Computed values

hexagonal tungsten carbide [P-6m2] | PBEsol | cell length a 2.899 Å | cell length c 2.828 Å | mass density 15.81 g cm⁻³ | average nearest-neighbor distance ⟨dNN⟩ 2.191 Å [lab value: a = 2.9, c = 2.828 Å (WC type), density 15.7 g/cm³ (simple hexagonal)]
In3NAsSb [Cm] | PBEsol | cell length a 7.074 Å | b-axis lattice constant 4.106 Å | cell length c 10.51 Å | mass density 6.043 g cm⁻³ | average nearest-neighbor distance ⟨dNN⟩ 2.425 Å
ScRh4In3 [Pmmm], -1.5% uniaxial strain parallel to [010] | r2SCAN | cell length a 3.391 Å | b-axis lattice constant 4.360 Å | cell length c 8.881 Å | mass density 10.13 g cm⁻³ | average nearest-neighbor distance ⟨dNN⟩ 2.762 Å | smallest first-neighbour distance of rhodium 2.762 Å
Ni5Si [P-62m] | r2SCAN | cell length a 4.244 Å | cell length c 3.999 Å | mass density 8.559 g cm⁻³ | average nearest-neighbor distance ⟨dNN⟩ 2.444 Å | smallest first-neighbour distance of silicon 2.446 Å | distance from silicon to the furthest atom in its first coordination sphere 2.450 Å
MgMn4Se2Te3 [I-4m2], spins ferromagnetic | r2SCAN | cell length a 4.406 Å | cell length c 30.76 Å | mass density 4.365 g cm⁻³ | average nearest-neighbor distance ⟨dNN⟩ 2.655 Å
Na2H4AlO4Cl [P4/nmm] | PBEsol | cell length a 7.549 Å | cell length c 4.947 Å | mass density 2.079 g cm⁻³ | average nearest-neighbor distance ⟨dNN⟩ 1.389 Å [lab value: a = 7.541, c = 5.059 Å (single crystal, single-crystal X-ray diffraction)]
NaCaLuH6 [P-6] | HSE06 | cell length a 5.772 Å | cell length c 3.406 Å | mass density 4.125 g cm⁻³ | average nearest-neighbor distance ⟨dNN⟩ 2.195 Å | smallest first-neighbour distance of hydrogen 2.175 Å | distance from hydrogen to the furthest atom in its first coordination sphere 2.604 Å
Mn2Ru5RhGa4 [Cm], +3% (010) biaxial strain | PBEsol (remark: not the ground state) | cell length a 8.651 Å | b-axis lattice constant 5.824 Å | cell length c 6.820 Å | mass density 10.16 g cm⁻³ | average nearest-neighbor distance ⟨dNN⟩ 2.564 Å | smallest first-neighbour distance of ruthenium 2.539 Å
Cs2CaSnO4 [P-1], P2/m site ordering | HSE06 | cell length a 6.038 Å | b-axis lattice constant 3.445 Å | cell length c 7.048 Å | mass density 5.798 g cm⁻³ | average nearest-neighbor distance ⟨dNN⟩ 2.371 Å
ordered Sn0.1875Ge0.75Si0.0625 [P3m1] | r2SCAN | cell length a 4.115 Å | cell length c 27.10 Å | mass density 5.248 g cm⁻³ | average nearest-neighbor distance ⟨dNN⟩ 2.486 Å
Ni3PdPt4Sn4 [Cm] | r2SCAN | cell length a 8.059 Å | b-axis lattice constant 7.746 Å | cell length c 7.045 Å | mass density 12.93 g cm⁻³ | average nearest-neighbor distance ⟨dNN⟩ 2.589 Å | ∠(a, c) of the conventional cell 116.1 °
Pd3Au3In2 [Pmmm], -1% uniaxial strain parallel to [001] | r2SCAN | cell length a 4.139 Å | b-axis lattice constant 4.161 Å | cell length c 7.926 Å | mass density 13.87 g cm⁻³ | average nearest-neighbor distance ⟨dNN⟩ 2.843 Å | smallest first-neighbour distance of palladium 2.816 Å
MnPtRh2 [P4/mmm], at p = 2.5 GPa | r2SCAN | cell length a 3.828 Å | cell length c 3.824 Å | mass density 13.51 g cm⁻³ | average nearest-neighbor distance ⟨dNN⟩ 2.706 Å | mean bond length between the Rh site and its 12 nearest neighbours 2.706 Å
EuZnSbF [P4/nmm] | PBEsol | cell length a 4.236 Å | cell length c 9.038 Å | mass density 7.335 g cm⁻³ | average nearest-neighbor distance ⟨dNN⟩ 2.607 Å | smallest first-neighbour distance of antimony 2.711 Å | distance from antimony to the furthest atom in its first coordination sphere 2.711 Å [lab value: a = 4.285, c = 9.424 Å (powder)]
Ca2In [Pnma] | r2SCAN | cell length a 7.250 Å | b-axis lattice constant 5.369 Å | cell length c 9.935 Å | mass density 3.349 g cm⁻³ | average nearest-neighbor distance ⟨dNN⟩ 3.278 Å [lab value: a = 7.275, b = 5.371, c = 9.99 Å (diffraction, on the paper's own axes)]
Sr2IrPt3In4 [P-4m2], at 1.5 GPa | r2SCAN (remark: doubtful: the k-mesh, or the interpolation on it, may be too coarse) | cell length a 4.506 Å | cell length c 11.13 Å | smallest first-neighbour distance of strontium 3.418 Å | distance from strontium to the furthest atom in its first coordination sphere 3.688 Å
GaBiSe2Te [P3m1] | r²SCAN+D3(BJ) | cell length a 3.964 Å | cell length c 9.865 Å | mass density 6.979 g cm⁻³ | average nearest-neighbor distance ⟨dNN⟩ 2.780 Å | smallest first-neighbour distance of gallium 2.578 Å | distance from gallium to the furthest atom in its first coordination sphere 2.802 Å
GeSbS [C2/m] | r²SCAN+rVV10 | cell length a 14.65 Å | b-axis lattice constant 3.292 Å | cell length c 7.082 Å | mass density 4.830 g cm⁻³ | average nearest-neighbor distance ⟨dNN⟩ 2.382 Å | ∠(a, c) of the conventional cell 114.3 °
hexagonal vanadium diboride | r2SCAN | cell length a 2.987 Å | cell length c 3.018 Å | mass density 5.167 g cm⁻³ | average nearest-neighbor distance ⟨dNN⟩ 1.914 Å | smallest first-neighbour distance of boron 1.725 Å | distance from boron to the furthest atom in its first coordination sphere 1.725 Å [lab value: a = 3.006, c = 3.056 Å, density 5.1 g/cm³ (AlB2 type, X-ray density)]
D03 Fe3Ge, spin polarisation off | PBEsol | cell length a 5.587 Å | mass density 9.146 g cm⁻³ | average nearest-neighbor distance ⟨dNN⟩ 2.419 Å [lab value: Fe3Ge (Fm-3m): a = 5.77 Å (nanostructure, HAADF-STEM)]
TeI4 (tellurium tetraiodide) [I4_1/amd], +1.2% (001) biaxial strain | HSE06+D3 | cell length a 17.56 Å | cell length c 11.80 Å | mass density 4.639 g cm⁻³ | average nearest-neighbor distance ⟨dNN⟩ 2.849 Å | smallest first-neighbour distance of tellurium 2.750 Å | distance from tellurium to the furthest atom in its first coordination sphere 2.758 Å [lab value: unstrained TeI4 (phase not stated): density 5.05 g/cm³ (288 K)]
Nb4GaC2Sb [P-6m2], at p = 3 GPa | r2SCAN | cell length a 3.239 Å | cell length c 13.15 Å | mass density 8.161 g cm⁻³ | average nearest-neighbor distance ⟨dNN⟩ 2.357 Å | mean bond length between the Sb site and its 6 nearest neighbours 2.875 Å
orthorhombic Bi2Se3 [Pnma], +0.75% biaxial strain in the (001) plane | r2SCAN | cell length a 12.45 Å | b-axis lattice constant 4.167 Å | cell length c 11.57 Å | mass density 7.249 g cm⁻³ | average nearest-neighbor distance ⟨dNN⟩ 2.771 Å | smallest first-neighbour distance of selenium 2.713 Å [lab value: Bi2Se3 (Pnma): a = 11.83, b = 4.09, c = 11.62 Å (diffraction, on the paper's own axes); unstrained Bi2Se3 (tetradymite, R-3m): density 7.51 g/cm³]
SnPt2S2Se4 [P3m1] | r²SCAN+rVV10 | cell length a 3.704 Å | cell length c 16.67 Å | mass density 7.451 g cm⁻³ | average nearest-neighbor distance ⟨dNN⟩ 2.529 Å